HSE06 hybrid DFT run on Ga₃P₂Sb in P3m1, No. 156, (11-20) slab, 7.9 Å film finished: electron affinity = 3.86 eV
DFT-LDA run on WMoTe₄ in Pmn2₁, No. 31 (remark: doubtful: it includes the strain energy of another functional's geometry) finished: heat of formation = -0.19 eV/atom
r2SCAN meta-GGA run on Cu₂GeTe₃ (copper germanium telluride) in Imm2, No. 44, (100) slab, 8.5 Å film (remark: doubtful) finished: DOS within ~0.2 eV of EF = 0.240 states/eV per atom
DFT (PBE) run on CrS₂ (chromium disulfide) in I-42d, No. 122 finished: DOS within ~0.2 eV of EF = 0.479 states/eV per atom, spin polarisation near the Fermi level = 63.36 %, maximum local spin moment = 2.009 μ_B
DFT (PBE) run on B2 CoFe in Pm-3m, No. 221, (110) slab, 9.9 Å film finished: DOS within ~0.2 eV of EF = 0.614 states/eV per atom, spin polarisation near the Fermi level = -46.86 %, maximum local spin moment = 2.880 μ_B
DFT (PBEsol) run on B1 lead selenide, substitutional Cl impurity at the Se site, 1 in 16 finished: a-axis length = 6.109 Å, average bond length at the dopant site (6 nearest neighbors) = 3.135 Å, change in cell volume per atom = 0.226 %
DFT (PBE) run on CaPbB₄C₄ in I422, No. 97, (100) slab, 5.4 Å film finished: surface energy per unit area = 1.91 J m-2
PBE+U run on VMnCrAlO₆ in R3, No. 146 finished: magnetic moment per atom = 0.90 Bohr magnetons per atom
r2SCAN meta-GGA run on Sc4InN5 in I4/mmm, (110) surface, 6.8 Å film finished: surface energy per unit area = 1.26 J m-2
PET-OMat-S (machine-learned potential) run on Zn₂SSe in P-4m2, No. 115 finished: cell volume per atom = 21.9 Å³ per atom
SevenNet-0 (machine-learned potential) run on MnP (manganese phosphide) in Pnma, No. 62, (100) slab, 5.2 Å film finished: surface energy per unit area = 1.90 J m-2
r2SCAN+rVV10 run on WN in P63mc, (10-10) surface, 5.0 Å film (remark: doubtful) finished: DOS within ~0.4 eV of EF = 0.747 states/eV per atom
HSE06 hybrid DFT run on zinc-blende cadmium sulfide finished: theoretical lowest direct band-gap energy E_dir = 2.191 eV [experimental value: band gap 2.42 eV (sphalerite, 298 K)]
DFT (PBE) run on monoclinic zirconia finished: a-axis length = 5.192 Å, cell parameter along the b axis = 5.245 Å, unit cell dimension c = 5.379 Å [experimental value: a = 5.145, b = 5.208 Å (monoclinic (baddeleyite), on the paper's own axes)]
AM05 run on zinc-blende HgSe in F-43m (remark: doubtful) finished: polycrystalline longitudinal sound velocity = 2.928 km s⁻¹, vt (polycrystal) = 1.230 km s⁻¹, Debye temperature from elastic wave velocities = 133.0 K [experimental value: Debye temperature 151 K]
PET-OMat-S (machine-learned potential) run on Hf₃As₂S₃ in P-62m, No. 189 finished: C44 = 14.77 GPa, Poisson's ratio (Voigt–Reuss–Hill average) = 0.331, polycrystalline longitudinal sound velocity = 4.302 km s⁻¹, vt (polycrystal) = 2.162 km s⁻¹, Debye temperature from elastic wave velocities = 262.8 K